Computed values

formula & space group & case & functional & remark & result & measured \\
\hline
Nb₃Rh₂Hg₂ & I4/mmm & - & r²SCAN+rVV10 & - & formation energy from the elements -0.18 eV/atom & - \\
ZnInIO₆ & P4₂nm & (110)-oriented surface, against: water & band alignment (HSE06, as a correction to r²SCAN+rVV10) & - & CBM energy above the H⁺/H₂ level at pH 7 (HSE06) -2.94 eV; depth of the valence band edge below the water oxidation level at pH 7 with the HSE06 hybrid functional 4.16 eV; limiting driving force for water splitting at pH 7 (HSE06) -2.94 eV & - \\
Li₂Ca₂O₃ & R3̄m & - & r²SCAN & - & hole polaron level depth (ε_pol − E_VBM) 1.47 eV; self-trapped hole (STH) binding energy 0.43 eV & - \\
Zn3(PO4)2 & P-1 & - & GGA-PBEsol & - & theoretical density 4.44 g/cm³ & Zn3(PO4)2 (monoclinic, C2/c): density = 3.83 g/cm³ \\
Cs₂Zr₁₁NbTe₈ & Pmma & (010)-oriented surface, a different cut & r²SCAN & - & surface energy γ 0.28 J/m^2 & - \\
ZrBeSi & P63/mmc & - & r²SCAN+rVV10 & - & formation energy from the elements -0.80 eV/atom & - \\
TlPb₂BrCl₆ & C2/m & - & r²SCAN+rVV10 & - & theoretical density 5.35 g/cm³; energy relative to competing phases 35 meV per atom; energy of cohesion 2.96 eV/atom & - \\
cryolite-type K₃YF₆ & P2₁/c & - & r²SCAN & - & volume 18.5 A^3/atom & - \\
Zr Σ7(213̄0) grain boundary with two Si atoms & - & - & our DFT code (PBE) & - & boundary energy σ_GB -0.302 J/m^2; ΔE_seg -1.16 eV per solute; grain boundary expansion 0.508 Å & - \\
ZnSc₂Al₂O₇ & R3m & - & TASK & - & calculated band-gap energy 5.02 eV & - \\
ZrCuSi₂ & P4/nmm & - & r²SCAN & - & volume 15.5 A^3/atom & - \\
USn₃ & Pm3̄m & - & r²SCAN & - & volume 25.5 A^3/atom & volume = 24.38 Å³/atom (diffraction) \\
GaSe:Zn ([Zn] = 10^17.9 cm⁻³, growth temperature 900 °C, anion share 0.7) & - & - & our DFT code (r²SCAN) & in holes, at the solubility limit & common logarithm of the doping limit per cubic centimetre 17.96 & - \\
Si: the Si(001) surface with 2 Br and 1 H added, and 2 Si removed, structure 9d7768 & - & - & our DFT code (PBEsol) & - & net change in energy since the start 0.60 eV & - \\
Nb8AsSe & P21/m & - & r²SCAN & - & formation energy from the elements -0.35 eV/atom & - \\
threefold-coordinated oxygen vacancy adjacent to La in HfO₂ at Δμ(O) = −3 eV & - & - & VASP (PBEsol, Makov-Payne) & - & thermal depth of the first trapped electron 1.32 eV; relaxation energy of the first added electron 0.913 eV; U_eff 0.837 eV; BE 1.05 eV & - \\